DFT results

Within r²SCAN, Nb5Ge3B (space group P63/mcm) is found to have a lattice constant a of 7.742 Å and a lattice constant c of 5.326 Å.
polar orthorhombic (Pca21) ZrO2 with Ca on 3.12% of the cation sites and Ta on 6.25% of the cation sites (stress-free, one quasi-random Zr29Ta2CaO64 cell) was studied in r²SCAN (remark: not checked against measurements), where its lattice constant a equals 5.286 Å, its lattice constant b equals 5.067 Å and its lattice constant c equals 5.098 Å.
Within r2SCAN+rVV10, wz-Al₀.₆₇Sc₀.₃₃N with Hf and compensating vacancies on 18.8% and 6.25% of the cation lattice sites, respectively (unstressed, disorder represented by a single Al₂₀Sc₁₆Hf₉N₄₈ quasirandom cell) (remark: not checked against measurements) is found to have a lattice constant a of 3.482 Å and a lattice constant c of 4.572 Å.
layered hexagonal (held flat) GaN with La on 16.7% of the cation sites (clamped to the wurtzite phase's (0001) plane at +2% biaxial strain, one quasi-random Ga40La8N48 cell) was studied in GGA-PBEsol (remark: not checked against measurements), where its lattice constant a equals 3.382 Å and its lattice constant c equals 5.180 Å.
yttrium-doped Al₀.₆₇Sc₀.₃₃N, hexagonal BN-like polymorph with planarity enforced, 2.08% cation-site doping (unstressed, disorder represented by a single Al₃₁Sc₁₆YN₄₈ quasirandom cell) was studied in GGA-PBEsol (remark: not checked against measurements), where its lattice constant a equals 3.451 Å and its lattice constant c equals 4.283 Å.
LuNiB₄ (space group #55) (axis convention c < a < b) was studied in r²SCAN, where its lattice constant a equals 5.837 Å, its lattice constant b equals 11.321 Å and its lattice constant c equals 3.337 Å.
Within r²SCAN, layered hexagonal (held flat) GaN with Mg on 12.5% of the cation sites and compensating vacancies on 4.17% of the N sites (stress-free, one quasi-random Ga42Mg6N46 cell) (remark: not checked against measurements) is found to have a lattice constant a of 3.356 Å and a lattice constant c of 4.615 Å.
Zn+Zr co-substituted AlN in the zinc blende structure (cation site fractions: Zn 4.17%, Zr 4.17%) (unstressed, disorder represented by a single Al₄₄Zn₂Zr₂N₄₈ quasirandom cell) was studied in r²SCAN (remark: not checked against measurements), where its lattice constant a equals 4.406 Å.
oxygen-deficient Al-doped rutile TiO₂ (2 Ti-site Al and 1 O vacancy in 16 f.u.) ((110) film, biaxial strain ε = +1%, minimum-energy configuration among those sampled, Cm space group, ideal rutile coordinates with a ≤ b) was studied in r2SCAN+rVV10 (remark: not checked against measurements; the rutile cell can't hold a distortion that may lower it; for one orientation of the dopants), where its lattice constant a equals 4.579 Å, its lattice constant b equals 4.579 Å, its lattice constant c equals 2.970 Å, its volume per formula unit equals 31.13 Å³ and its largest deviation of a cell angle from 90° equals 0.2 degrees.
Within LDA, Pca2₁ ZrO₂ with 6.25% Ce on the cation sites ((111) film, +3% biaxial strain, one Zr₃₀Ce₂O₆₄ SQS) (remark: not checked against measurements) is found to have a lattice constant a of 5.289 Å, a lattice constant b of 5.110 Å and a lattice constant c of 5.107 Å.
Within LDA, HfO₂:La (Pca2₁, 6.25% cation-site substitution, 1.56% of O sites vacant for charge balance) (unstressed, disorder represented by a single Hf₃₀La₂O₆₃ quasirandom cell) (remark: not checked against measurements) is found to have a lattice constant a of 5.211 Å, a lattice constant b of 5.003 Å and a lattice constant c of 5.043 Å.
rutile TiO2 with 4 interstitial H and 1 Ti vacancy in 16 formula units (zero-stress geometry in C2/m, lowest-energy atomic arrangement found, directions of the perfect rutile cell, taking a ≤ b) was studied in r2SCAN+rVV10 (remark: not checked against measurements), where its lattice constant a equals 4.614 Å, its lattice constant b equals 4.614 Å, its lattice constant c equals 2.943 Å, its volume per formula unit equals 31.33 Å³ and its largest deviation of a cell angle from 90° equals 0.5 degrees.
Within LDA, Hf-doped rutile TiO₂ (4 Hf replacing Ti in 8 formula units) (single SQS, zero stress, space group Cm, ideal rutile axes with a ≤ b) (remark: not checked against measurements) is found to have a lattice constant a of 4.683 Å, a lattice constant b of 4.683 Å, a lattice constant c of 3.062 Å, a volume per formula unit of 33.57 Å³ and a largest deviation of a cell angle from 90° of 0.6 degrees.
Within LDA, wurtzite AlN co-doped with Be on 2.08% of cation sites and O on 2.08% of anion sites (unstressed, disorder represented by a single Al₄₇BeN₄₇O quasirandom cell) (remark: not checked against measurements) is found to have a lattice constant a of 3.085 Å and a lattice constant c of 4.932 Å.
perovskite SrTiO3 with 4 Hf for Ti in 8 formula units (one quasi-random cell, stress-free, space group Cc, pseudocubic axes a ≤ b ≤ c) was studied in LDA (remark: not checked against measurements; its symmetry isn't settled), where its lattice constant a equals 3.928 Å, its lattice constant b equals 3.963 Å, its lattice constant c equals 3.963 Å, its volume per formula unit equals 61.68 Å³, its mean bond angle at the anions that join octahedra equals 162.7 degrees and its largest deviation of a cell angle from 90° equals 0.2 degrees.
Within r²SCAN, CaAuIn₂ (space group #63) (a < c < b) is found to have a lattice constant a of 4.585 Å, a lattice constant b of 10.845 Å and a lattice constant c of 7.608 Å. Measurements on it find a = 4.564, b = 10.748, c = 7.597 Å (single crystal, single-crystal X-ray diffraction, on the paper's own axes).
Within r2SCAN+rVV10, polar orthorhombic (Pca21) Hf0.5Zr0.5O2 with Ce on 6.25% of the cation sites ((111) film at +3% biaxial strain, one quasi-random Hf15Zr15Ce2O64 cell) (remark: not checked against measurements) is found to have a lattice constant a of 5.340 Å, a lattice constant b of 5.137 Å and a lattice constant c of 5.141 Å.
Gd-doped wurtzite GaN with Gd on 33.3% of cation sites ((0001) film, -1% biaxial strain, one Ga₃₂Gd₁₆N₄₈ SQS) was studied in r2SCAN+rVV10 (remark: not checked against measurements), where its lattice constant a equals 3.370 Å and its lattice constant c equals 5.410 Å.
polar orthorhombic (Pca21) Hf0.5Zr0.5O2 with La on 3.12% of the cation sites, Al on 3.12% of the cation sites and compensating vacancies on 1.56% of the O sites (stress-free, one quasi-random Hf15Zr15LaAlO63 cell) was studied in HSE06 (remark: not checked against measurements), where its lattice constant a equals 5.256 Å, its lattice constant b equals 5.038 Å and its lattice constant c equals 5.093 Å.
Within r2SCAN+rVV10, zinc blende GaN doped with 8.33% Gd on the cation sites (unstressed, disorder represented by a single Ga₄₄Gd₄N₄₈ quasirandom cell) (remark: not checked against measurements) is found to have a lattice constant a of 4.556 Å.
Ga-doped wurtzite AlN with Ga on 8.33% of cation sites (unstressed, disorder represented by a single Al₄₄Ga₄N₄₈ quasirandom cell) was studied in LDA, where its lattice constant a equals 3.093 Å and its lattice constant c equals 4.965 Å.
Within r2SCAN+rVV10, perovskite SrTiO3 with 1 Hf for Ti in 4 formula units ((001) film clamped to the lattice of SrVO3, space group P4, pseudocubic axes a ≤ b) (remark: not checked against measurements; for one orientation of the dopants) is found to have a lattice constant a of 3.818 Å, a lattice constant b of 3.818 Å, a lattice constant c of 4.081 Å, a volume per formula unit of 59.49 Å³ and a mean bond angle at the anions that join octahedra of 166.4 degrees.
Sc,Ta-codoped polar orthorhombic HfO₂ (Pca2₁) with 12.5% Sc and 12.5% Ta on the cation sites (unstressed, disorder represented by a single Hf₂₄Sc₄Ta₄O₆₄ quasirandom cell) was studied in HSE06 (remark: not checked against measurements), where its lattice constant a equals 5.230 Å, its lattice constant b equals 5.007 Å and its lattice constant c equals 5.043 Å.
Within GGA-PBEsol, HfOs (space group #221) is found to have a lattice constant a of 3.224 Å. Experimentally, HfOs (Pm-3m) has a = 3.239 Å (CsCl type).